First-principles data

We ran CHGNet 0.3.0 (machine-learned potential) on YSn3 (Pm-3m) and found that its cell volume per atom is 26.2 A^3/atom.

When ordered Si0.5Ge0.5 (Cm) is calculated with GGA-PBEsol, the enthalpy of formation is 0.02 eV per atom.

When a nanosheet of Sn3SSe5 is calculated with GGA-PBEsol (remark: doubtful), the ionization energy is 5.96 eV.

When Fe substituting for Ir in IrS2 (Pa-3) (1 in 8) is calculated with GGA-PBEsol (remark: doubtful), the substitution energy E_sub is -0.72 eV.

We ran r2SCAN meta-GGA on the (1 1 0) surface of LaIrP (I41md) (4.4 Å film) and found that its density of states N(E) averaged over approximately EF ± 0.2 eV is 0.581 states/eV per atom.

When a nanosheet of BiSbSeTe2 (C2/m) (2 layers) is calculated with PBE+D3, the effective mass of electrons is 0.09 m_0.

When Ru3Rh2NiAl6 (C2/m) is calculated with GGA-PBE, the lattice parameter a is 7.310 Å, the unit-cell parameter b is 12.65 Å and the c is 4.213 Å.

We ran PBE+D3(BJ) on TaSnS4 (P2/m) and found that its lattice parameter a is 5.640 Å, its unit-cell parameter b is 3.506 Å, its c is 6.466 Å, its ρ is 5.558 g/cm^3, its average nearest-neighbor distance is 2.488 Å and its conventional-cell β is 91.04 deg.

When InGa3As4 (Cm) is calculated with PBE+D3(BJ), the calculated highest occupied to lowest unoccupied eigenvalue gap is 0.059 eV.

When a nanosheet of tetragonal bismuth oxyiodide (1 layer) is calculated with PBE+D3, the ionization energy is 6.27 eV.

We ran GGA-PBE on a neutral vacant Zn site (site 2 of 3) in ordered Mg0.25Zn0.75O (P3m1) (32-atom cell) (remark: doubtful: the moment doesn't fit the electron count, so bands are partly filled on this k-mesh) and found that its total magnetic moment per cell is 1.846 μB and its highest spin moment of any atom is 0.331 μB.

When a N-for-O substitution (6-fold site) in potassium oxide (P-3) (1 in 9) is calculated with GGA-PBE (remark: doubtful), the highest spin moment of any atom is 0.538 μB.

We ran r²SCAN+rVV10 on C1b MnPtSb and found that its density of states N(E) averaged over approximately EF ± 0.2 eV is 0.306 states/eV per atom, its avg. Fermi velocity vF is 8.078 10⁵ m/s, its spin polarization near the Fermi level is 41.59 % and its highest spin moment of any atom is 4.129 μB. Experiment gives it an ordered moment of 4.02 μB (for Mn, the spin part alone, by x-ray magnetic circular dichroism).

We ran EAM (force field) on the (3 1 1) surface of face-centered cubic ruthenium (13.5 Å film) and found that its surface energy per unit area is 2.95 J m⁻².

We ran GGA-PBEsol on γ-yttrium disilicate and found that its calculated band gap Eg is 4.98 eV.

When a (001) film of HfC (about 12 Å thick, with W for the outermost Hf) is calculated with GGA-PBE, the density of states N(E) averaged over approximately EF ± 0.2 eV is 0.524 states/eV per atom.

When ordered CsI0.5Br0.5 (P4/mmm) is calculated with AM05, the ΔH_mix relative to CsBr (Pm-3m) and CsI (Pm-3m) is 15.42 meV/atom.

We ran GGA-PBE on the (110) surface of CsCl-type RuSi (Pm-3m) (8.3 Å film) and found that its density of states N(E) averaged over approximately EF ± 0.2 eV is 0.438 states/eV per atom.

We ran LDA+U on the (010) surface of TiGeO4 (Cmmm) (12.9 Å film) and found that its ionization energy is 7.91 eV.

We ran MACE-MPA-0 (machine-learned potential) on a neutral vacant In site (site 1 of 2) in ScIn2AlO6 (R3) (40-atom cell, from the pure elements) and found that its formation energy E_f is 6.92 eV.

We ran GGA-PBEsol on the (1 1 0) surface of zinc blende mercury telluride (11.8 Å film) and found that its ionization energy is 4.95 eV. Experiment gives HgTe (F-43m) an ionisation energy of 5.5 eV (photoelectric threshold).

When SrHfBi2Sb4 (P4/mmm) is calculated with PET-OMat-S (machine-learned potential), the c11 is 70.91 GPa, the c12 is 50.54 GPa, the c13 is 44.31 GPa, the c33 is 69.74 GPa, the c44 is 12.01 GPa and the maximum phonon frequency at Γ (simulation cell) is 110.3 cm⁻¹.

We ran DFT-LDA on a nanosheet of ordered In0.5Ga0.5S (R3m) (2 layers) (remark: doubtful) and found that its ionization energy is 5.85 eV.

We ran PET-MAD-S 1.6 (machine-learned potential) on the (1 0 0) surface of Sr2PdO3 (Immm) (3.6 Å film) and found that its surface energy per unit area is 1.03 J m⁻².